Simulation summary

With r2SCAN, we obtain for the (001) surface of ZrAsP (space group Pnma) a surface energy per unit area of 1.29 J m⁻².
Calculations on HfLiPd (space group #129) with r2SCAN yield a ΔHf of -0.49 eV atom⁻¹.
Calculations on the (10-12) surface of Ce2ZrN3 (space group P-3m1) with r2SCAN yield an E_ads(N) from r2SCAN of -0.59 eV.
Calculations on Ga₇O₄₈Sc₂₃Sn₂ (space group #1) with HSE06 yield a cell volume per atom of 11.6 Å^3/atom.
With r2SCAN, we obtain for Au₂InSc (space group #63) a ΔHf of -0.67 eV atom⁻¹.
Calculations on Ge₁₁LiMn₁₁O₃₆S (space group #1) with HSE06 yield a cell volume per atom of 12.2 Å^3/atom.
Calculations on a (101̄1) slab of HfN (space group #194) with r2SCAN yield a surface energy per unit area of 2.33 J m⁻².
Calculations on GaIrOsTi (space group #42) (no spin) with r2SCAN yield a theoretical density of 14.68 g/cc and a cohesive energy per atom of 6.42 eV atom⁻¹.
With r2SCAN, we obtain for orthorhombic CaZrO3 (space group Pnma) a cell volume per atom of 12.9 Å^3/atom. When CaZrO3 (Pnma) is measured, the volume is 12.87 Å³/atom (diffraction).
With r2SCAN, we obtain for Mo₂O₁₂V₃ (space group #60) a bulk elastic modulus of 82 GPa.
With r2SCAN, we obtain for Ti2TcFe (space group R-3m) (remark: the magnetic order is undecided) a max. atomic moment of 1.76 μB, a μ_0M_s of 0.00 T, a magnitude of the spin polarisation P at the Fermi energy of 0.00 % and an energy change from FM to the most stable non-FM ordering of 0.0 meV per magnetic atom.
With r2SCAN, we obtain for Hf₃O₁₂Sc₄ (space group #2) a cell volume per atom of 11.8 Å^3/atom.
With r2SCAN, we obtain for AlPt₅Sc₂ (space group #55) a bulk elastic modulus of 194 GPa.
With r²SCAN+U, we obtain for Ni₃O₅Si (space group #12) a cell volume per atom of 9.6 Å^3/atom.
With r2SCAN, we obtain for Al₂BeC₂ (space group #194) a cell volume per atom of 10.1 Å^3/atom.
With r2SCAN, we obtain for a (110) slab of CoCu₂In₃ (space group #65) an electron work function of 4.25 eV.